Calculated properties

At the PBE+D3(BJ) level, TaSbBr in P3m1 shows a theoretical density of 9.267 g cm⁻³, an average nearest-neighbor distance ⟨d_NN⟩ of 2.754 Å, a unit-cell edge length a of 3.219 Å, a lattice parameter c of 7.640 Å and a mean distance between the bromine site and the 3 closest atoms of 2.655 Å. According to DFT (PBE), FeMn₂PtNi₄ in P4mm has a theoretical density of 9.959 g cm⁻³, an average nearest-neighbor distance ⟨d_NN⟩ of 2.520 Å, a unit-cell edge length a of 3.719 Å, a lattice parameter c of 7.179 Å and a mean distance between the manganese site and the 12 closest atoms of 2.635 Å. At the DFT (PBEsol) level, LaLuSc₂O₆ in P-3m1 shows a theoretical density of 5.979 g cm⁻³, an average nearest-neighbor distance ⟨d_NN⟩ of 2.103 Å, a unit-cell edge length a of 3.621 Å, a lattice parameter c of 12.22 Å and a mean distance between the lutetium site and the 6 closest atoms of 2.284 Å. At the DFT (PBEsol) level, NbSnC₂ in P-4m2 shows a theoretical density of 6.465 g cm⁻³, an average nearest-neighbor distance ⟨d_NN⟩ of 2.112 Å, a unit-cell edge length a of 3.485 Å, a lattice parameter c of 4.983 Å and a mean distance between the niobium site and the 4 closest atoms of 2.081 Å. At the r2SCAN meta-GGA level, Cu2PdSn in Fm-3m (remark: doubtful) shows a theoretical density of 9.918 g cm⁻³, an average nearest-neighbor distance ⟨d_NN⟩ of 2.675 Å, a unit-cell edge length a of 6.179 Å and a mean distance between the palladium site and the 8 closest atoms of 2.675 Å. At the DFT (PBEsol) level, Pd4GeSi in P-6m2 shows a theoretical density of 10.24 g cm⁻³, an average nearest-neighbor distance ⟨d_NN⟩ of 2.535 Å, a unit-cell edge length a of 4.209 Å, a lattice parameter c of 5.564 Å and a Pd-site bond distance averaged over the first neighbor shell of 2.753 Å. At the DFT (PBEsol) level, Cu₃TaAs₂I₂ in Cm shows a theoretical density of 6.770 g cm⁻³, an average nearest-neighbor distance ⟨d_NN⟩ of 2.447 Å, a unit-cell edge length a of 13.98 Å, a b-axis length of 8.167 Å, a lattice parameter c of 8.079 Å and an angle β between the conventional lattice vectors a and c of 124.4 °. According to DFT (PBEsol), In2Al5N7 in I-4m2 has a theoretical density of 4.668 g cm⁻³, an average nearest-neighbor distance ⟨d_NN⟩ of 1.940 Å, a unit-cell edge length a of 3.213 Å, a lattice parameter c of 31.87 Å and a mean distance between the aluminum site and the 4 closest atoms of 1.911 Å. According to DFT (PBEsol), Ba₂ZrTiO₆ in P4mm has a theoretical density of 6.165 g cm⁻³, an average nearest-neighbor distance ⟨d_NN⟩ of 2.138 Å, a unit-cell edge length a of 5.741 Å, a lattice parameter c of 4.166 Å and a minimum distance from Ti to any other atom of 1.816 Å. At the DFT (PBE) level, ScGa₂Al₂N₅ in P1 shows a theoretical density of 5.305 g cm⁻³, an average nearest-neighbor distance ⟨d_NN⟩ of 2.054 Å, a unit-cell edge length a of 5.207 Å, a b-axis length of 6.034 Å and a lattice parameter c of 6.711 Å. According to DFT (PBEsol), PbSi₃C₄ in Pmm2 has a theoretical density of 5.900 g cm⁻³, an average nearest-neighbor distance ⟨d_NN⟩ of 1.929 Å, a unit-cell edge length a of 3.216 Å, a b-axis length of 6.487 Å, a lattice parameter c of 4.580 Å and a mean distance between the lead site and the 4 closest atoms of 2.206 Å. According to DFT (PBE), NbVSe₄ in Cmmm (remark: not the ground state) has a theoretical density of 5.640 g cm⁻³, an average nearest-neighbor distance ⟨d_NN⟩ of 2.510 Å, a unit-cell edge length a of 8.751 Å, a b-axis length of 8.859 Å, a lattice parameter c of 3.492 Å and a mean distance between the niobium site and the 6 closest atoms of 2.579 Å. According to DFT (PBEsol), Cu₂InGaS₄ in I-4 has a theoretical density of 4.696 g cm⁻³, an average nearest-neighbor distance ⟨d_NN⟩ of 2.300 Å, a unit-cell edge length a of 5.373 Å, a lattice parameter c of 10.78 Å and a mean distance between the sulfur site and the 4 closest atoms of 2.332 Å. At the DFT (PBE) level, YbPbTe₂ in R-3m shows a theoretical density of 7.768 g cm⁻³, an average nearest-neighbor distance ⟨d_NN⟩ of 3.215 Å, a unit-cell edge length a of 4.570 Å, a lattice parameter c of 22.53 Å and a mean distance between the ytterbium site and the 6 closest atoms of 3.192 Å. According to PBE+D3(BJ), PbSnSb₂ in R3m has a theoretical density of 5.906 g cm⁻³, an average nearest-neighbor distance ⟨d_NN⟩ of 2.863 Å, a unit-cell edge length a of 4.437 Å, a lattice parameter c of 28.17 Å and a Sb-site bond distance averaged over the first neighbor shell of 2.904 Å. According to DFT (PBEsol), L12 Mg₃Sn has a theoretical density of 3.624 g cm⁻³, an average nearest-neighbor distance ⟨d_NN⟩ of 3.143 Å, a unit-cell edge length a of 4.445 Å and a mean distance between the tin site and the 12 closest atoms of 3.143 Å. In experiments on Mg3Sn (Pm-3m), a = 4.53 Å (nanostructure, aberration-corrected STEM). According to DFT (PBEsol), PbSnSTe in P2₁/m has a theoretical density of 7.185 g cm⁻³ and an average nearest-neighbor distance ⟨d_NN⟩ of 2.940 Å. At the PBE+D3(BJ) level, ZrI₄ in P2/c shows a theoretical density of 4.997 g cm⁻³, an average nearest-neighbor distance ⟨d_NN⟩ of 2.779 Å, a unit-cell edge length a of 7.167 Å, a b-axis length of 8.348 Å, a lattice parameter c of 7.013 Å and an angle β between the conventional lattice vectors a and c of 108.4 °. Measurements on ZrI4 (P2/c) find a density of 4.793 g/cm³ (monoclinic). At the DFT (PBEsol) level, LuInGa₂O₆ in P-3m1 shows a theoretical density of 7.490 g cm⁻³, an average nearest-neighbor distance ⟨d_NN⟩ of 1.988 Å and a unit-cell edge length a of 3.372 Å. At the DFT (PBE) level, Li₃CoF₆ in R-3 shows a theoretical density of 3.099 g cm⁻³, an average nearest-neighbor distance ⟨d_NN⟩ of 1.908 Å, a unit-cell edge length a of 8.536 Å, a lattice parameter c of 9.874 Å and a mean distance between the cobalt site and the 6 closest atoms of 1.900 Å. According to DFT (PBE), Hf₄InAlC₂ in P-6m2 has a theoretical density of 10.55 g cm⁻³, an average nearest-neighbor distance ⟨d_NN⟩ of 2.474 Å, a unit-cell edge length a of 3.305 Å, a lattice parameter c of 14.64 Å and a mean distance between the hafnium site and the 3 closest atoms of 2.275 Å. According to r2SCAN meta-GGA, Ga₂AlSbAs₂ in Cm has a theoretical density of 4.893 g cm⁻³, an average nearest-neighbor distance ⟨d_NN⟩ of 2.487 Å, a unit-cell edge length a of 13.67 Å, a b-axis length of 4.123 Å, a lattice parameter c of 5.828 Å and an angle β between the conventional lattice vectors a and c of 115.1 °. According to DFT (PBEsol), SrCu₃AuSb₂ in R3m has a theoretical density of 8.662 g cm⁻³, an average nearest-neighbor distance ⟨d_NN⟩ of 2.717 Å, a unit-cell edge length a of 4.380 Å, a lattice parameter c of 24.88 Å and a Cu-site bond distance averaged over the first neighbor shell of 2.801 Å. At the DFT (PBE) level, cubic ScN ((001) biaxial strain, ε = -2.25%) shows a theoretical density of 4.424 g cm⁻³, an average nearest-neighbor distance ⟨d_NN⟩ of 2.202 Å, a shortest N–X distance (X in the first shell) of 2.202 Å, a maximum distance from N to its first-shell neighbors of 2.281 Å and an ε_⊥ (normal to the (001) plane) of 1.251 %. In the lab, unstrained ScN (cubic, Fm-3m) shows a density of 4.21 g/cm³ (theoretical (fully dense) density). At the DFT (PBEsol) level, NaCl-type CaSe shows a theoretical density of 3.897 g cm⁻³, an average nearest-neighbor distance ⟨d_NN⟩ of 2.938 Å, a unit-cell edge length a of 5.876 Å and a mean distance between the calcium site and the 6 closest atoms of 2.938 Å. In the lab, it shows a density of 3.77 g/cm³ (B1) and a = 5.92 Å (cF8). At the DFT (PBEsol) level, Zr₃Mo₂CrN₆ in P3m1 (remark: not the ground state) shows a theoretical density of 7.782 g cm⁻³, an average nearest-neighbor distance ⟨d_NN⟩ of 2.185 Å, a unit-cell edge length a of 2.968 Å, a lattice parameter c of 16.82 Å and a mean distance between the zirconium site and the 6 closest atoms of 2.280 Å. According to DFT (PBEsol), Ba2Sn2Se3Te3 in Cm has a theoretical density of 5.603 g cm⁻³, an average nearest-neighbor distance ⟨d_NN⟩ of 2.879 Å, a unit-cell edge length a of 16.66 Å, a b-axis length of 5.300 Å, a lattice parameter c of 7.750 Å and an angle β between the conventional lattice vectors a and c of 101.3 °. According to DFT-LDA, rock-salt NbC has a theoretical density of 8.019 g cm⁻³, an average nearest-neighbor distance ⟨d_NN⟩ of 2.215 Å, a unit-cell edge length a of 4.429 Å and a mean distance between the carbon site and the 6 closest atoms of 2.215 Å. As measured, it has a density of 7.8 g/cm³ (298 K) and a = 4.469 Å (diffraction). According to DFT-LDA, ZrNb₃Si₄ in Pmm2 has a theoretical density of 6.361 g cm⁻³, an average nearest-neighbor distance ⟨d_NN⟩ of 2.595 Å, a unit-cell edge length a of 3.569 Å, a b-axis length of 7.578 Å, a lattice parameter c of 4.655 Å and a Nb-site bond distance averaged over the first neighbor shell of 2.823 Å. At the DFT (PBEsol) level, Cr2Ni3Zn in P4/mmm shows a theoretical density of 8.750 g cm⁻³, an average nearest-neighbor distance ⟨d_NN⟩ of 2.461 Å, a unit-cell edge length a of 2.464 Å, a lattice parameter c of 21.60 Å and a mean distance between the chromium site and the 12 closest atoms of 2.484 Å. According to DFT (PBE), FeCoMnNi in P4mm has a theoretical density of 7.968 g cm⁻³, an average nearest-neighbor distance ⟨d_NN⟩ of 2.475 Å, a unit-cell edge length a of 2.886 Å, a lattice parameter c of 5.714 Å and a mean distance between the manganese site and the 14 closest atoms of 2.669 Å. At the DFT (PBEsol) level, HfNb₃C₄ in Pmmn shows a theoretical density of 9.318 g cm⁻³, an average nearest-neighbor distance ⟨d_NN⟩ of 2.225 Å, a unit-cell edge length a of 3.139 Å, a b-axis length of 5.269 Å, a lattice parameter c of 10.89 Å and a mean distance between the carbon site and the 12 closest atoms of 2.595 Å.